DFT results

TiGa₄InSc₃ZnO₁₅ (C2, no. 5) by DFT (r2SCAN) (remark: without LO-TO splitting) => highest zone-center phonon frequency 843 cm⁻¹
La₂KTe₃ (P-3m1, no. 164) by r2SCAN+rVV10 => net magnetic moment 0.00 μB per atom
β-Nb2N (P-31m) by DFT-PBEsol => volume 13.2 Å³ per atom
MgAl2O4 (Cmcm) by DFT (r2SCAN) => volume 8.5 Å³ per atom [lab value: MgAl2O4 (Fd-3m): volume 9.42 Å³/atom (diffraction)]
TaCsSiS₅ (P-1, no. 2) by HSEsol => computed band gap 1.63 eV
Pd₂₄Cu₇TlS₁₄ (Cm, no. 8) by DFT (r2SCAN) => volume 15.6 Å³ per atom
IrNi₂ (Cmcm, no. 63) by DFT (r2SCAN) => formation energy 0.03 eV per atom
HfCsAsS (P2₁/m, no. 11) by DFT (r2SCAN) => bulk modulus 50 GPa
Cs2GaAlTe4 (C2), (010) surface by DFT (r2SCAN) => surface energy 0.09 J/m²
GaBeMgF₇ (P2₁3, no. 198) by hybrid DFT (HSE06) => formation energy -3.21 eV per atom
VF₄ (vanadium tetrafluoride) (P2₁/c, no. 14) by r2SCAN+U+rVV10 => barrier to sliding 10.27 meV/Å², barrier to sliding, at the harder gap if there are two 10.27 meV/Å²
Zn2Ga2O5 (Cmcm) by DFT (r2SCAN) => bulk modulus 68 GPa